DFT results

Calculations on MgAl6O10 (space group Cm) with HSE06 yield a theoretical bandgap energy of 5.58 eV.
With r2SCAN, we obtain for cubic ordered Hf0.5Zr0.5Rh (space group #225) an E_f of -0.83 eV/atom.
Calculations on orthorhombic AgCs2NbS4(013) surface (space group #70) with r2SCAN yield a specific surface energy of 0.19 J/m².
Calculations on orthorhombic O3SrZr (space group #63) with r2SCAN+rVV10 yield a mass per unit volume of 5.45 g/cm³, an energy above the lowest-energy combination of other phases of 7 meV per atom and an atomization energy per atom of 6.92 eV/atom. When O3SrZr (Pnma) is measured, the density is 5.48 g/cm³.
With HSEsol, we obtain for InAl2Sb3 (space group Cc) a theoretical minimum vertical gap between the valence and conduction bands of 1.62 eV, a theoretical band-gap energy (incl. SOC) of 1.38 eV, a mass per unit volume of 4.88 g/cm³ and an energy above the lowest-energy combination of other phases of 1 meV per atom.
With HSE06, we obtain for orthorhombic ordered Cd0.2Zn0.8Te0.8Se0.2 (space group #44) a total magnetic moment per atom of 0.00 Bohr magnetons per atom.
Calculations on hexagonal GaNaO4Si (space group #173) with r2SCAN yield a theoretical bandgap energy of 4.69 eV.
Calculations on hexagonal Fe6Sn6Zr(11-20) surface (space group #191) with r2SCAN yield a work function φ of 4.08 eV.
With r2SCAN, we obtain for cubic Cu3Er3Sb4(100) surface (space group #220) (remark: may be polar) a specific surface energy of 1.14 J/m².
With r2SCAN+rVV10, we obtain for S in an interstitial position in monoclinic Sn5Te7 (space group #12) a binding energy of a single interstitial S atom of -0.57 eV, a volume occupied by a single inserted S atom of 32.6 Å³ and a Δμ_tot of the cell upon incorporation of a single S atom of 0.00 μB.
With r2SCAN+rVV10, we obtain for monoclinic CdIn3Sr2 (space group #8) a total magnetic moment per atom of 0.00 Bohr magnetons per atom.
Calculations on tetragonal AlCd2CuTe4 (space group #121) with HSE06 yield a theoretical minimum vertical gap between the valence and conduction bands of 1.83 eV and a theoretical band-gap energy (incl. SOC) of 1.57 eV.
With r2SCAN+D4, we obtain for monoclinic S6Sb2Te(401) surface (space group #12) (remark: perhaps lowered by a distortion) a specific surface energy of 0.26 J/m².
Calculations on KZr2(AsO4)3 (space group R-3c) with r2SCAN yield a single-particle level of the hole polaron measured from the VBM of 2.39 eV and a self-trapping energy of the hole polaron of 0.793 eV.
With HSE06, we obtain for pyrochlore Lu2O7V2 a maximum atomic magnetic moment μ_max of 0.82 μB, a volume magnetization μ0M of 0.19 T and an energy advantage of parallel spin alignment over the best alternative arrangement of 5 meV per magnetic atom. Experiment gives Lu2O7V2 (Fd-3m) an ordered moment of 0.95 μB (powder, for V, 5 K, SQUID saturation moment per V) and a saturation moment per atom of 0.169 μB (pyrochlore, 4.2 K).
Calculations on orthorhombic SiTe (space group #36) with optB86b-vdW yield a theoretical bandgap energy of 0.35 eV. Measurements on SiTe (amorphous) find an optical gap of 1.24 eV (mobility edge to mobility edge transition, pump-probe reflectivity).
Calculations on spinel CdLu2Se4 with r2SCAN+rVV10 yield a shear modulus of 20 GPa and a Young's modulus E of 55 GPa.
With derived from a search for surface states (r2SCAN), we obtain for Cd5TeS4 (space group I-4m2) (remark: may differ on a face or cut of like energy) a semilocal Eg(surface)/Eg(bulk) of 82 %.
With r2SCAN+rVV10, we obtain for orthorhombic BaPRbS4(101) surface (space group #62) an electron affinity Eea calculated with a semilocal XC functional of 2.43 eV and a semilocal IP of 4.95 eV.
With r2SCAN, we obtain for monoclinic BiCa2O6Y (space group #14) an average volume per atom of 13.8 Å3/atom.
With r2SCAN+rVV10, we obtain for β-SeSn(010) surface a specific surface energy of 0.26 J/m².
Calculations on trigonal GeSb4Se7 (space group #164) with the study of doping limits (r2SCAN+rVV10, against HSE06's band edges) yield an E_CBM − E_pin for n-type doping of 0.33 eV and a p-type doping limit above the VBM of 0.04 eV.
Calculations on monoclinic Co6O19Ra7 (space group #12) with r2SCAN yield an average volume per atom of 13.9 Å3/atom.
Calculations on tetragonal B2Nb3(100) surface (space group #127) with r2SCAN yield a specific surface energy of 3.30 J/m².
With r2SCAN, we obtain for hexagonal OSc3 (space group #182) a compression modulus of 92 GPa.
With HSE06, we obtain for tetragonal CuK2O4Ta (space group #123) a theoretical minimum vertical gap between the valence and conduction bands of 3.36 eV and a theoretical band-gap energy (incl. SOC) of 3.12 eV.
With r2SCAN+rVV10, we obtain for hexagonal Al3BC3(21-30) surface (space group #194) a specific surface energy of 2.12 J/m².
With RPBE, we obtain for orthorhombic AlTa (space group #65) (remark: −0.13 eV on another face) a DFT (RPBE) adsorption energy for H* of -0.692 eV.
Calculations on Sc6GeS3 (space group C2/m) with r2SCAN yield a compression modulus of 77 GPa.
Calculations on Nb6OsPd (space group Pm-3) with r2SCAN yield an average volume per atom of 17.2 Å3/atom.
Calculations on Sc2HfS4 (space group Cmmm) with r2SCAN yield an average volume per atom of 19.7 Å3/atom.
Calculations on tetragonal GaNaSe4Zn2 (space group #82) with r2SCAN+rVV10 yield an average volume per atom of 24.3 Å3/atom.